DFT (LDA) predicts that Al2Ga4Se3S3 (Cm, No. 8) (remark: doubtful) has an electron band mass of 0.39 m₀.
DFT (r2SCAN) gives M'-type lutetium orthotantalate an electron band mass of 2.03 m₀.
AM05 predicts that Mg3Hg3SeS5 (Cm) has an electron band mass of 0.10 m₀.
PBE+D3(BJ) predicts that InGaS2 (R3m, No. 160) has an electron band mass of 0.16 m₀.
DFT-PBEsol predicts that LaBiAl2O6 (P4/mmm) (remark: doubtful) has an electron band mass of 0.46 m₀.
DFT-PBE gives SiGe3N4O2 (P1, No. 1) an electron band mass of 0.37 m₀.
WC predicts that a sheet of WSSe (P-3m1) (1 layer) (remark: doubtful) has an electron band mass of 0.68 m₀.
PBE+D3(BJ) gives 3R-molybdenum(IV) selenide (R3m, No. 160) an electron band mass of 0.57 m₀. Experiment gives MoSe2 (1H monolayer, P63/mmc) an electron mass of 0.8 m_e (monolayer, temperature dependence of Shubnikov-de Haas oscillation amplitude).
PBE+D3(BJ) predicts that a sheet of GeP (C2/m) (1 layer) (remark: doubtful) has an electron band mass of 0.27 m₀.
PBE+U gives ZrHf3O8 (C222) an electron band mass of 0.64 m₀.
rev-vdW-DF2 predicts that H2NiO2 (P-3m1) has an electron band mass of 1.54 m₀.
r2SCAN+D3(BJ) predicts that ThS3 (P21/m) has an electron band mass of 0.79 m₀.
rVV10 predicts that SnBiSbTe4 (R3m) (remark: doubtful: the gap is so narrow that the bands may be inverted) has an electron band mass of 0.11 m₀.
PBE+D3(BJ) predicts that a two-dimensional crystal of SnZnSe2 (R3m, No. 160) (2-layer-thick film) has an electron band mass of 0.43 m₀.
DFT-PBE predicts that ZnSnO2 (Cm, No. 8) has an electron band mass of 0.20 m₀.
RPBE+D3 predicts that Al3In3Ga2P2As6 (Pm, No. 6) has an electron band mass of 0.08 m₀.
DFT-PBE gives a two-dimensional crystal of Zr4N4Cl3I an electron band mass of 0.32 m₀.
DFT-PBEsol gives InSc2GaO6 (R3) an electron band mass of 0.43 m₀.
DFT-PBEsol gives a two-dimensional crystal of HfSn2S6 an electron band mass of 0.34 m₀.
DFT-PBEsol gives Ca2AsCl (P3m1, No. 156) an electron band mass of 0.32 m₀.
LDA+U gives Ba2CaPbTi4O12 (I4/mmm) an electron band mass of 0.62 m₀.
r2SCAN+D3(BJ) predicts that InAlGaN3 (Cc, No. 9) has an electron band mass of 0.21 m₀.
r2SCAN+rVV10 predicts that a sheet of HfPtS4 (P2/m) (2 layers) (remark: doubtful: the cells may differ in a second way, such as a distortion that only some of them made, so their differences needn't come from the stated change) has an electron band mass of 0.42 m₀.
DFT (r2SCAN) gives a two-dimensional crystal of 2H-molybdenum(IV) telluride (P63/mmc, No. 194) (2-layer-thick film) (remark: doubtful) an electron band mass of 0.54 m₀.
rev-vdW-DF2 gives GeBiSbSe4 (R3m, No. 160) an electron band mass of 0.17 m₀.
DFT (r2SCAN) gives KNaSb2O6 (R3, No. 146) an electron band mass of 0.43 m₀.
r2SCAN+rVV10 gives ScBiSb2Te6 (Cm, No. 8) (remark: doubtful) an electron band mass of 0.46 m₀.
DFT-PBEsol gives Mg2CdZnO4 (P3m1, No. 156) an electron band mass of 0.23 m₀.
r2SCAN+rVV10 predicts that TaVMoWO11 (R3m) has an electron band mass of 0.87 m₀.
optB88-vdW predicts that a two-dimensional crystal of HfSn4S10 (C2/m, No. 12) (2-layer-thick film) (remark: doubtful: the k-mesh, or the interpolation on it, may be too coarse) has an electron band mass of 0.81 m₀.
DFT-PBE gives BaSr2Ti3O9 (P-3m1) an electron band mass of 0.59 m₀.
DFT-PBEsol gives CsPbBrCl2 (Pmn21) an electron band mass of 0.76 m₀.